Calculated properties

Formula, Space group, experimental value, Theory, Result
LiUSb₂, "P4/nmm, tetragonal", -, r2SCAN+rVV10, E_f -0.64 eV atom⁻¹
Ba2CaOsO6, Fm-3m, -, r²SCAN, exothermicity of the CO₂ uptake reaction 1.37 eV per molecule; gravimetric CO₂ uptake in the first step 17.1 %
Ta3B4, Immm, volume = 10.30 Å³/atom (diffraction), r²SCAN, average volume per atom 10.3 A^3/atom
Ti₃VC₃N, "Pm3̄m, cubic", -, r²SCAN, G 214 GPa; E-modulus 514 GPa
HfZr2B6, P6/mmm, -, r²SCAN, G 242.5 GPa; E-modulus 548 GPa
RbBaVS4, P21/m, -, PBE, average volume per atom 31.0 A^3/atom
TlHgCl3, Pm-3m, -, r2SCAN+rVV10, magnetization M 0.00 Bohr magnetons per atom
Cs₂O (cesium oxide), "P4₂/mnm, tetragonal", "Cs2O (hexagonal, R-3m): density = 4.65 g/cm³ (298 K), cohesive energy = 2.4995 eV per atom (0 K)", r2SCAN+rVV10, crystal density 4.63 g/cm³; E_coh per atom 2.57 eV atom⁻¹
cobalt aluminate spinel, -, -, r²SCAN, average volume per atom 9.5 A^3/atom
Cs2PbHgF6, R-3, -, r2SCAN+rVV10, crystal density 6.42 g/cm³; E_coh per atom 3.56 eV atom⁻¹
LuMgBC₂, "Cm, monoclinic", -, r²SCAN, average volume per atom 12.9 A^3/atom
cubic rubidium magnesium fluoride, -, -, PBE, magnetization M 0.00 Bohr magnetons per atom